Simulation summary

Experimentally, BCl3 (P63/m) has a volume of 26.21 Å³/atom (diffraction). Calculations on BCl3 [P63/m] with vdW-DF3-opt2 yield a volume of 24.3 Å³/atom.
With DFT-HSE06, we obtain for CaAg2GeS4 [I222] (+1.5% uniaxial strain along [100], other dimensions held) a calculated smallest direct gap of 1.819 eV.
With r2SCAN+rVV10, we obtain for Mn2CoGe [F-43m] ([110]–[001] shear strain: +4.5%) (remark: doubtful: the run may have ended in a false, metastable or unconverged electronic or spin state) a density of states within about 0.2 eV of the Fermi level of 0.530 states/eV per atom, a mean Fermi velocity of 3.935 10⁵ m/s, a spin polarisation near the Fermi level of -29.00 %, a largest spin moment on one atom of 3.762 μB, an energy relative to the unstrained cell of 6.097 meV/atom and a shear stress of 3.415 GPa.
Calculations on WTlOBr4 [C2/m] (biaxial ε_∥ = +1.6%, (100) plane) with r2SCAN+rVV10 yield a density of states within about 0.2 eV of the Fermi level of 0.868 states/eV per atom and a mean in-plane stress, positive in tension of 2.237 GPa.
With PET-OMat-S (machine-learned potential), we obtain for ZnTiF6 [R-3] a mean lattice thermal conductivity at 300 K of 2.122 W/(m K), a lattice thermal conductivity across the c axis at 300 K of 1.990 W/(m K), a lattice thermal conductivity along the c axis at 300 K of 2.386 W/(m K) and a mean lattice thermal conductivity at 300 K with a single isotope of each element of 2.126 W/(m K).
Calculations on Ti2SnS3Se3 [P3m1] (on the lattice of Hf2SnS3Se3) with rVV10 yield a lowest optical phonon at the zone centre (negative if imaginary) of 17.40 cm⁻¹.
With DFT-HSE06, we obtain for HfTa2WO10 [P4mm] a volume of 14.4 Å³/atom.
Calculations on In3GaSbPAs2 [Cm] with DFT-r2SCAN yield a mean distance from P to its 4 nearest neighbours of 2.562 Å and a mean distance from Sb to its 4 nearest neighbours of 2.761 Å.
Calculations on MgCN2 [R-3m] (-2.4% uniaxial strain along [11-20]) with DFT-HSE06 yield a calculated band gap of 4.98 eV.
With PET-MAD-S 1.6 (machine-learned potential), we obtain for TiVTa6 [P4/mmm] an energy of formation of 0.01 eV/atom.
With DFT (LDA), we obtain for MgZnSSe [R3m] a volume of 22.3 Å³/atom.
Calculations on BaAu2ZnGa [I-4m2] with DFT-HSE06 (remark: doubtful: it includes the strain energy of another functional's geometry) yield an energy of formation of -0.53 eV/atom.
Calculations on Sc3Au2Sn3 [P-62m] with DFT-PBEsol yield a bulk modulus of 92 GPa.
Calculations on GaAl2P3 [P3m1] with DFT-r2SCAN yield a volume of 20.4 Å³/atom.
Experiment gives InAs (F-43m) a highest zone-centre phonon of 217 cm⁻¹ (at room temperature, by Raman scattering). Calculations on B1 InAs with PET-OMat-S (machine-learned potential) (remark: without LO-TO splitting) yield a top optical phonon of 94 cm-1.
When unstrained AgInSe2 (I-42d) is measured, the volume is 27.27 Å³/atom (diffraction). With DFT-r2SCAN, we obtain for AgInSe2 [R-3m] (under uniaxial strain of -1.5% in the [1-100] direction) a volume of 22.4 Å³/atom.
With DFT (LDA), we obtain for TiTa2C3 [C2/m] a density of states within about 0.4 eV of the Fermi level of 0.310 states/eV per atom.
Calculations on AcInTe2 [P21/m] with DFT (LDA) yield a volume of 31.8 Å³/atom.
With DFT-PBEsol, we obtain for Sc3Cu2Zn [P4/mmm] a volume of 17.0 Å³/atom.
Calculations on InAl5Sb6 [P3m1] with DFT-PBEsol (remark: doubtful) yield a lattice thermal conductivity along the c axis at 300 K of 8.586 W/(m K).
Calculations on LiMgBi [P63mc] with DFT-PBEsol yield a bulk modulus of 30 GPa.
With SevenNet-0+D3(BJ) (machine-learned potential), we obtain for GeGaSbSe [P3m1] an elastic constant C44 of 11.37 GPa and a Poisson's ratio (Hill average) of 0.359.
With PBEsol on HSE06 bands + spin-orbit coupling, we obtain for Al2PAs [P3m1] (under uniaxial strain of -1.5% in the [0001] direction) an electron mobility at 300 K (mean over directions) of 300.8 cm²/(V s), an electron mobility at 300 K (along the stress) of 115.1 cm²/(V s), an electron mobility at 300 K (across the stress, on average) of 393.6 cm²/(V s), a hole mobility at 300 K (mean over directions) of 215.2 cm²/(V s), a hole mobility at 300 K (along the stress) of 98.10 cm²/(V s) and a hole mobility at 300 K (across the stress, on average) of 273.7 cm²/(V s).
Calculations on WRu3 [Pmmn] with TM (remark: doubtful: it includes the strain energy of another functional's geometry) yield an energy relative to the P63/mmc structure of 15.70 meV/atom.
With DFT-r2SCAN, we obtain for RbYS2 [P63/mmc] (biaxial ε_∥ = +1.5%, (10-10) plane) (remark: without LO-TO splitting) a top optical phonon of 309 cm-1.
Measurements on unstrained KTaO3 (Pm-3m) find a volume of 12.69 Å³/atom (298 K, diffraction). Calculations on cubic perovskite KTaO3 (biaxial ε_∥ = -0.75%, (110) plane) with DFT-PBEsol yield a volume of 12.6 Å³/atom.
With HISS, we obtain for HfZrMoZn [P4mm] a density of states within about 0.2 eV of the Fermi level of 0.714 states/eV per atom and a mean Fermi velocity of 4.424 10⁵ m/s.
Calculations on BaB2SnO6 [R-3] (-1.5% biaxial strain in the (0001) plane) with HISS+SOC yield a calculated band gap of 6.75 eV.
With DFT-r2SCAN, we obtain for SrMoF6 [I4/m] (+2% uniaxial strain along [110]) a largest spin moment on one atom of 1.264 μB and a uniaxial stress, positive in tension of 2.059 GPa.
Calculations on Hf2SnS3Se3 [P3m1] (+3% biaxial strain in the (0001) plane) with r2SCAN+D3(BJ) yield a strain normal to the (0001) plane of -1.719 %.
Calculations on InScAu2Si2 [P-6m2] with DFT-HSE06 yield a bulk modulus of 105 GPa.
Calculations on CdLaPt2Al2 [P-3m1] with DFT-r2SCAN yield a volume of 20.0 Å³/atom.